r²SCAN run on PbMgF4 in Cmc2_1, orthorhombic finished: mean atomic volume = 13.5 Å³/atom
r2SCAN+rVV10 run on Sn2OS in P4/nmm, tetragonal finished: mean atomic volume = 21.9 Å³/atom
r2SCAN+rVV10 run on KCuS in Pnma, orthorhombic finished: mean atomic volume = 28.5 Å³/atom
r2SCAN+rVV10 run on AuScS2 in R-3m, rhombohedral finished: mean atomic volume = 22.4 Å³/atom
r2SCAN+rVV10 run on Li3AlICl5 in R3 finished: mean atomic volume = 24.8 Å³/atom
r²SCAN run on SrMg8Pt in P4/m, tetragonal finished: mean atomic volume = 23.4 Å³/atom
r²SCAN run on Nb2TcBe in Fm-3m, cubic finished: mean atomic volume = 15.1 Å³/atom
r²SCAN run on Sr2Nb2O7 in Cmc2_1, orthorhombic finished: mean atomic volume = 13.9 Å³/atom [measured: volume 13.58 Å³/atom (diffraction)]